DFT results

At the DFT (PBEsol) level, CaCrO3 in Pm-3m (at 2.5 GPa) shows a density of electronic states g(E) within roughly 0.2 eV on either side of the Fermi level of 0.720 states/eV per atom and a maximum site-projected spin moment of 1.458 μB. As measured, CaCrO3 (perovskite, Pnma) at ambient pressure has an ordered moment of 1.2 μB (for Cr, quoted experimental value).
According to PW91, NiAs-type MoN in P63/mmc has a density of electronic states g(E) within roughly 0.2 eV on either side of the Fermi level of 0.481 states/eV per atom and an average Fermi velocity of 6.765 10⁵ m/s.
At the DFT (PBE) level, tetragonal NiCoFe in I4mm (+2% biaxial strain in the (100) plane, other dimensions held) shows a density of electronic states g(E) within roughly 0.2 eV on either side of the Fermi level of 1.127 states/eV per atom, an average Fermi velocity of 2.569 10⁵ m/s, an electron spin polarization in an energy window around EF of -72.04 %, a maximum site-projected spin moment of 2.690 μB and a mean in-plane stress σ∥ (positive = tensile) of 7.526 GPa.
At the DFT-LDA level, monoclinic VHf2S6 in C2/m shows a density of electronic states g(E) within roughly 0.2 eV on either side of the Fermi level of 0.490 states/eV per atom, an electron spin polarization in an energy window around EF of 84.07 % and a maximum site-projected spin moment of 0.909 μB.